- Rb2NaTmCl6 [Fm-3m]: r²SCAN+rVV10 energy of formation -2.5 eV per atom
- CsPbLaF6 [Imm2]: r²SCAN energy of formation -3.5 eV per atom
- Sc3AlO6 [Cmc21, no. 36]: r²SCAN energy of formation -3.6 eV per atom
- Ni5Sn [C2/m, no. 12]: r²SCAN energy of formation 0.0 eV per atom
- Mg8V5O16 [P-1, no. 2]: r²SCAN+U energy of formation -2.8 eV per atom
- LaBiSe3 [Cmcm, no. 63]: r²SCAN+rVV10 energy of formation -1.4 eV per atom
- alpha-TiNBr [Pmmn]: r²SCAN+D4 energy of formation -1.7 eV per atom
- ZnInGaTe4 [I-4, no. 82]: r²SCAN energy of formation -0.5 eV per atom
- Ti2Ni-type Hf2Co: r²SCAN energy of formation -0.2 eV per atom
- Ag3Hg [P63/mmc, no. 194]: r²SCAN energy of formation 0.0 eV per atom
- Ba2ZnF6 [Cmce, no. 64]: r²SCAN energy of formation -3.7 eV per atom
- Ta2Mo2O11 [R-3m, no. 166]: r²SCAN+D4 energy of formation -2.6 eV per atom
- Sr2RhC2 [P-3m1, no. 164]: r²SCAN energy of formation -0.3 eV per atom
- BaGa2GeSe6 [P1, no. 1]: r²SCANh energy of formation -1.0 eV per atom
- CaRhAl4Si2 [P4/mmm, no. 123]: r²SCAN energy of formation -0.6 eV per atom
- Ni2MnIn [Fm-3m, no. 225]: r²SCAN energy of formation -0.2 eV per atom [measured: formation enthalpy -97.99 kJ/mol (298 K, direct reaction calorimetry)]
- Zr4AuIn3 [P4/mmm, no. 123]: r²SCAN energy of formation -0.5 eV per atom
- KAgZrTe3 [Cmcm, no. 63]: r²SCAN+rVV10 energy of formation -0.9 eV per atom
- La3SbN2 [Pmmn]: r²SCAN+rVV10 energy of formation -1.6 eV per atom
- DyRu2B [P6222]: r²SCAN energy of formation -0.3 eV per atom
- CdGaAlS4 [I-4]: HSE energy of formation -1.0 eV per atom
- BaSrCu2O4 [P4/mmm]: r²SCAN+U energy of formation -1.9 eV per atom
- Ca3ZnO4 [P4/mmm, no. 123]: r²SCAN+rVV10 energy of formation -2.8 eV per atom
- Bi2MnSe4 [C2/m, no. 12]: r²SCAN energy of formation -0.6 eV per atom